Computed values

PbMnO3 (space group R-3c)
functional: r2SCAN+U+rVV10
maximum atomic magnetic moment μ_max: 3.04 μB
μ0M: 0.62 T
abs((N_↑ − N_↓)/(N_↑ + N_↓)) at EF: 82 %
E(lowest non-FM order) − E(FM): 62.5 meV per magnetic atom

tetragonal Sr4SnRuO8 (space group P4/mmm)
functional: r²SCAN
remark: the magnetic order is undecided
maximum atomic magnetic moment μ_max: 1.15 μB
μ0M: 0.12 T
abs((N_↑ − N_↓)/(N_↑ + N_↓)) at EF: 94 %
E(lowest non-FM order) − E(FM): 0.0 meV per magnetic atom

monoclinic BaFe4O7 (space group C2/c)
functional: r2SCAN+U
maximum atomic magnetic moment μ_max: 3.68 μB
μ0M: 0.00 T
E(lowest non-FM order) − E(FM): -300 meV per magnetic atom

orthorhombic CuMnO2 (space group Pnma)
functional: r2SCAN+U
maximum atomic magnetic moment μ_max: 3.42 μB
μ0M: 0.00 T
E(lowest non-FM order) − E(FM): -3 meV per magnetic atom
expt.: CuMnO2 (triclinic low-temperature crednerite (C-1 setting), P-1): ordered moment 3.03 μB (for Mn, 4 K, neutron powder diffraction)

monoclinic Bi2WO7 (space group C2)
functional: r2SCAN+rVV10
maximum atomic magnetic moment μ_max: 0.56 μB
μ0M: 0.00 T

monoclinic K2CoO3 (space group C2/m)
functional: r²SCAN
maximum atomic magnetic moment μ_max: 2.75 μB
μ0M: 0.00 T
E(lowest non-FM order) − E(FM): -396 meV per magnetic atom

monoclinic TiRu3B2 (space group Pm)
functional: r²SCAN
remark: the magnetic order is undecided
maximum atomic magnetic moment μ_max: 1.29 μB
abs((N_↑ − N_↓)/(N_↑ + N_↓)) at EF: 8 %
E(lowest non-FM order) − E(FM): 3 meV per magnetic atom

orthorhombic V4InSn7 (space group Amm2)
functional: r²SCAN
maximum atomic magnetic moment μ_max: 2.04 μB
μ0M: 0.00 T
abs((N_↑ − N_↓)/(N_↑ + N_↓)) at EF: 0.00 %
E(lowest non-FM order) − E(FM): -246.1 meV per magnetic atom

tetragonal GaTi3O6 (space group I-42d)
functional: r2SCAN+U
maximum atomic magnetic moment μ_max: 0.66 μB
μ0M: 0.00 T
E(lowest non-FM order) − E(FM): -43 meV per magnetic atom

tetragonal CaCuO2 (space group I41/amd)
functional: r2SCAN+U
maximum atomic magnetic moment μ_max: 0.66 μB
μ0M: 0.00 T
E(lowest non-FM order) − E(FM): -2.5 meV per magnetic atom
expt.: CaCuO2 (P4/mmm): ordered moment 0.51 μB (for Cu)

ScMnSi (space group Pnma)
functional: r²SCAN
maximum atomic magnetic moment μ_max: 3.36 μB
μ0M: 0.00 T
abs((N_↑ − N_↓)/(N_↑ + N_↓)) at EF: 0.00 %
E(lowest non-FM order) − E(FM): -121.6 meV per magnetic atom

orthorhombic RbTiCdAs2 (space group Cmme)
functional: r²SCAN
maximum atomic magnetic moment μ_max: 0.82 μB
μ0M: 0.00 T
E(lowest non-FM order) − E(FM): -4 meV per magnetic atom